DFT results

MS-PBEl gives Sc₄ZrFe₅ in P4/mmm, no. 123 (at 4 GPa) a density of states within about 0.2 eV of the Fermi energy of 0.700 states/eV per atom and a maximum local spin moment of 2.149 μB.
vdW-DF-C09 gives Au₂NiSn in P4/nmm, no. 129 a heat of formation of -0.05 eV per atom.
PET-OMat-S (machine-learned potential) gives Pd₃Au₂AgPb₂ in Amm2, no. 38 a heat of formation of -0.10 eV per atom.
PBEsol predicts that Rb₂O₈IBr in I4̄m2, no. 119 has a calculated lowest direct band-gap energy E_dir of 2.327 eV.
HSE06+D3 predicts that N in Cmcm, no. 63 has a calculated lowest direct band-gap energy E_dir of 9.592 eV. As measured, N2 (Pa-3) has an optical gap of 8.5 eV (film, 6 K, VUV absorption).
r2SCAN gives Li₃N in P6/mmm, no. 191 ((0001) plane strained biaxially by -2%) a cell parameter a of 3.537 Å, a c-axis lattice parameter of 3.863 Å, a ρ of 1.382 g cm⁻³, an average nearest-neighbor distance ⟨d_NN⟩ of 1.987 Å, a distance from lithium to the closest atom in its first coordination shell of 1.931 Å and a d_max from Li to its first coordination shell of 2.042 Å. Measurements on unstrained Li3N (Li3N type, hP4, P6/mmm) find a = 3.665, c = 3.89 Å. Measurements on unstrained Li3N (hexagonal, P6/mmm) find a density of 1.27 g/cm³ (298 K).
rVV10 gives C₃H₁₂GaN in R3m, no. 160 (at 2 GPa) a lowest zone-center optical phonon frequency (negative if imaginary) of -163.3 1/cm.
HSE06+D3 predicts that C₄H₉PO₄Se in Pc, no. 7 (at 4 GPa) has a cell volume per atom of 8.9 Å3/atom.
HSE06+BSE predicts that C₂H₅N₃O₃ in Cc, no. 9 has a binding energy of the lowest zero-momentum exciton of 2.511 eV and a lowest bright exciton energy of 3.715 eV.
r2SCAN predicts that Ba₂CuInO₃S in P4/nmm, no. 129 (applied [110]–[001] shear of +3%) has an average nearest-neighbor distance ⟨d_NN⟩ of 2.323 Å, a distance from oxygen to the closest atom in its first coordination shell of 2.106 Å and a d_max from O to its first coordination shell of 2.125 Å.
r2SCAN gives BaPt in P6₃/mmc, no. 194 a heat of formation of -0.90 eV per atom.
LDA predicts that BeZn₂Se₂Te in P3m1, no. 156 ((101̄0) plane strained biaxially by +0.75%) has a calculated band gap of 0.41 eV.
optB88-vdW predicts that NaPbTiBiO6 in F-43m has a calculated lowest direct band-gap energy E_dir of 0.946 eV.
PBEsol gives PtCu3Al in Imm2 (remark: without LO-TO splitting) a highest phonon wavenumber at q = 0 (without LO–TO splitting) of 304 1/cm.
optPBE-vdW predicts that BaLa2O2 in I4/mmm (+2% biaxial strain in the (110) plane) has a density of states within about 0.2 eV of the Fermi energy of 1.041 states/eV per atom, a strain energy of 4.507 meV atom⁻¹ and an average in-plane stress (tensile positive) of 1.122 GPa.
r2SCAN gives Sc₂MnTeO₈ in Cmmm, no. 65 (FM ordering) a cell parameter a of 6.504 Å, a length of lattice vector b of 6.802 Å, a c-axis lattice parameter of 6.112 Å, a ρ of 4.918 g cm⁻³ and an average nearest-neighbor distance ⟨d_NN⟩ of 1.926 Å.
r2SCAN predicts that HfMn₂As₂ in I4/mmm, no. 139 ((110) plane strained biaxially by -0.5%) has a cell volume per atom of 14.7 Å3/atom.
r2SCAN predicts that MgCd₂Zn₂O₅ in I4̄m2, no. 119 (+1.6% (001) biaxial strain, out-of-plane dimension fixed) has a median of the optical transition energies of 6.052 eV, a strain energy of 5.134 meV atom⁻¹ and an average in-plane stress (tensile positive) of 3.855 GPa.
PBEsol gives Pb₄GaNbO₈ in Cmmm, no. 65 (at 2 GPa) (remark: doubtful) a CBM effective mass of 0.33 m₀.
PBEsol predicts that Sr₂SH₂ in P3̄m1, no. 164 has a heat of formation of -1.21 eV per atom.
HSE06+D3(BJ) gives ScHSSe in Cmc2₁, no. 36 ((010) plane strained biaxially by +3%) a calculated band gap of 2.07 eV.
PBEsol predicts that Mn2Fe2Ni3 in R3m (at 15 GPa) has a density of states within about 0.2 eV of the Fermi energy of 1.491 states/eV per atom, a spin polarisation in the vicinity of the Fermi level of -9.01 % and a maximum local spin moment of 1.423 μB.
HLE17 predicts that α-Fe2O3 in R-3c (at 2.5 GPa) (remark: doubtful: the result may owe much to the strain of another method's geometry) has a calculated band gap of 0.00 eV. Experimentally, Fe2O3 (hematite (corundum type), R-3c) at ambient pressure has a band gap of 2.0 eV (literature experiment).
r2SCAN+rVV10 predicts that Ti₄MnAu₃ in P4/mmm, no. 123 has a density of states within about 0.2 eV of the Fermi energy of 0.677 states/eV per atom, a spin polarisation in the vicinity of the Fermi level of 6.29 % and a maximum local spin moment of 0.819 μB.
r2SCAN+D3(BJ) gives Bi₂Sb₂STe₅ in P2/m, no. 10 (+1.5% (001) biaxial strain, out-of-plane dimension fixed) a calculated lowest direct band-gap energy E_dir of 0.375 eV.
PBEsol predicts that Mg₈SnSi₃O₁₆ in Pm, no. 6 has a hole effective mass (harmonic mean over directions) of 2.155 m₀ and a median of the optical transition energies of 10.93 eV.
SCAN+rVV10 gives La₂MnPd₃P₄ in P4̄m2, no. 115 (remark: not the ground state) a magnetization M of 0.42 μ_B/atom.
RPA@r2SCAN gives Ta₂GaC in R3̄m, no. 166 a heat of formation of -0.50 eV per atom.
r2SCAN predicts that Ba₃As₂O₈ in R3̄m, no. 166 has a cell volume per atom of 15.8 Å3/atom. Measurements on it find a volume of 15.63 Å³/atom (diffraction).
r2SCAN+rVV10 gives Cr₃FeAl₄ in P4/mmm, no. 123 (remark: not the ground state) a density of states within about 0.2 eV of the Fermi energy of 0.462 states/eV per atom, a spin polarisation in the vicinity of the Fermi level of -59.79 % and a maximum local spin moment of 2.820 μB.
SCAN predicts that C4H8N2O3 in P21 (at 3 GPa) has a CBM effective mass of 2.65 m₀.
r2SCAN-L predicts that PtHg₄Cu₃ in Pmmm, no. 47 (remark: doubtful: it includes the strain energy of another functional's geometry) has a heat of formation of 0.22 eV per atom.